DFT (LDA) predicts that MgYAu2 (space group Fm-3m, cubic) has a C44 of 19.69 GPa, a Poisson's ratio (Hill) of 0.408, a polycrystalline longitudinal elastic wave velocity vl of 3.489 km/s, a transverse sound velocity vt of the polycrystalline aggregate of 1.377 km/s and an elastic Debye temperature θD of 172.8 K.
r2SCAN+D3(BJ) gives GeAsSe (space group Pnna, orthorhombic) an a-axis lattice constant of 5.082 Å, a b lattice parameter of 10.18 Å, a c-axis lattice parameter of 11.91 Å, a mass density of 4.883 g/cm3, a mean NN distance of 2.391 Å and an average distance from Ge to its 4 nearest neighbors of 2.414 Å. In experiments on it, a = 5.062, b = 10.117, c = 11.687 Å (diffraction, on the paper's own axes) and the density is 5.03 g/cm³ (X-ray density, X-ray diffraction).